Simulation summary

[B3LYP] tetragonal lead zinc sulfide PbZn4S5 (I-4m2), with the lattice vectors of CdZn4S5: calculated smallest direct gap = 2.998 eV
[DFT-PBE] monoclinic ordered Mg0.4Cd0.6S0.2Te0.8 (Cm) (remark: doubtful): orientationally averaged effective hole mass (harmonic average) = 0.285 m0
[PBE+D3(BJ)] monoclinic SnGeSiN4 (Pm), +0.5% uniaxial strain parallel to [100]: conduction-band effective mass = 0.30 m0
[DFT-r2SCAN] tetragonal lithium lanthanum vanadium oxide LiLaV2O7 (I-4m2): conduction-band effective mass = 0.50 m0
[WC] Co2CuAl2 (I4/mmm): magnetization M = 0.45 μB/atom
[GW (G0W0 from PBE)] BaSrTi2O6 (Pm): calculated E_gap = 3.54 eV [expt.: Ba0.5Sr0.5TiO3 (alloy, Pm-3m): optical gap = 3.96 eV (film)]
[DFT-PBE] orthorhombic ordered SrZr0.5Ti0.5O3 (Pmm2): volume per atom = 13.6 A^3/atom
[DFT (LDA)] trigonal MgP2H8 (P-3m1) (remark: doubtful: it relaxed to a cell whose proportions differ from the given one's by over 8%): formation energy per atom = 0.26 eV per atom
[DFT-PBEsol] hexagonal zirconium silicate (P63mc), (0001) biaxial strain, ε = +2%: total energy per atom referenced to zero strain = 7.106 meV atom⁻¹, mean in-plane stress (negative in compression) = 2.501 GPa
[DFT-PBEsol] orthorhombic Al2B2N3As (Amm2): ρ_calc = 3.273 g/cm^3, mean NN distance = 1.631 angstrom, lattice parameter a = 2.886 angstrom, unit-cell parameter b = 7.281 angstrom, length of lattice vector c = 9.296 angstrom, mean As-site bond distance (CN = 2) = 2.158 angstrom
[SCAN] monoclinic MoW3VC4N (Cm): electronic density of states near the Fermi level (within about 0.2 eV) = 0.153 states/eV per atom
[DFT-PBE] monoclinic zinc metastannate (P2/c): wavenumber of the lowest-lying optical phonon at the Brillouin zone centre (negative if imaginary) = 39.63 cm⁻¹
[WC] tetragonal ordered BaZr0.5Ti0.5O3 (P4/mmm): calculated E_gap = 1.81 eV [expt.: BaZr0.5Ti0.5O3 (alloy, Pm-3m): band gap = 3.3 eV (diffuse reflectance)]
[PET-OMat-S (machine-learned potential)] rhombohedral intermetallic Pd3In3Sn2 (R3m): formation energy per atom = -0.25 eV per atom
[DFT-PBEsol] monoclinic Al2CdSe2Te2 (C2), (001) biaxial strain, ε = -1.5%: volume per atom = 28.0 A^3/atom
[DFT-PBEsol] cubic CeBaNaSbO6 (F-43m), -1% uniaxial strain parallel to [111]: total energy per atom referenced to zero strain = 0.417 meV atom⁻¹, uniaxial stress (+ tensile, − compressive) = -1.136 GPa
[DFT-PBEsol] rhombohedral ordered Cd0.75Zn0.25S0.75Se0.25 (R3m), +2.4% biaxial strain in (10-10), no Poisson relaxation: wavenumber of the lowest-lying optical phonon at the Brillouin zone centre (negative if imaginary) = 53.82 cm⁻¹
[DFT-PBE] orthorhombic cobalt nickel silicide Co3Ni2Si10 (Immm): formation energy per atom = -0.44 eV per atom
[DFT-PBE] rhombohedral copper bismuth sulfide CuBiS2 (R3m): formation energy per atom = -0.10 eV per atom [expt.: CuBiS2 (Pnma): formation enthalpy = -138.2 kJ/mol (298 K, EMF)]
[DFT-PBEsol] cubic europium telluride (Fm-3m), +2% uniaxial strain parallel to [111] (remark: doubtful): electronic density of states near the Fermi level (within about 0.2 eV) = 0.725 states/eV per atom, spin polarisation in the vicinity of the Fermi level = 83.51 %
[DFT-PBEsol] tetragonal lanthanum oxyfluoride, -3.6% [110] uniaxial strain, lateral dimensions fixed: wavenumber of the lowest-lying optical phonon at the Brillouin zone centre (negative if imaginary) = 127.0 cm⁻¹, average electronic part of the relative permittivity = 3.686, directionally averaged long-wavelength refractive index = 1.920
[MACE-MPA-0+D3(BJ) (machine-learned potential)] γ-GaSe (R3m): volume per atom = 24.6 A^3/atom [expt.: GaSe (P63/mmc): volume = 24.13 Å³/atom (diffraction)]
[MACE-MPA-0 (machine-learned potential)] Fe5Mn3 (Im-3m): wavenumber of the lowest-lying optical phonon at the Brillouin zone centre (negative if imaginary) = 87.76 cm⁻¹
[DFT-PBEsol] cubic calcium zirconium lead oxide Ca2ZrPbO6 (Fm-3m): volume per atom = 14.1 A^3/atom
[DFT-r2SCAN] monoclinic ordered CuIn0.5Al0.5O2 (C2/m), (001) biaxial strain, ε = -0.5%: calculated smallest direct gap = 1.536 eV
[DFT-PBEsol] monoclinic WTi3Si2Ta2 (Pm): mean Ta-site bond distance (CN = 12) = 2.925 angstrom
[DFT-PBEsol] alpha-germanium nitride, (0001) biaxial strain, ε = -1%: total energy per atom referenced to zero strain = 2.742 meV atom⁻¹, mean in-plane stress (negative in compression) = -3.488 GPa
[r²SCAN+SOC] rhombohedral Re3TaS4Te4 (R3m) (remark: doubtful: it includes the strain energy of another functional's geometry): formation energy per atom = -0.53 eV per atom
[PBE+U] orthorhombic sodium cobalt nickel oxide Na3CoNiO4 (Cmcm): formation energy per atom = -1.45 eV per atom
[DFT-PBEsol] Ga2AlAsSb2 (P3m1), +1.5% biaxial strain in the (0001) plane, other dimensions held: mean NN distance = 2.577 angstrom, minimum distance from Sb to its nearest neighbors = 2.641 angstrom, maximum distance from Sb to its first-shell neighbors = 2.663 angstrom
[DFT-r2SCAN] hexagonal magnesium zinc oxide Mg2ZnO3 (P-6m2), (0001) biaxial strain, ε = +1%: out-of-plane strain ε⊥ for the (0001) orientation = -0.769 %
[vdW-DF-cx] rhombohedral silver bismuth sulfide (R-3m): volume per atom = 21.9 A^3/atom [expt.: AgBiS2 (P-3m1): volume = 22.79 Å³/atom (diffraction)]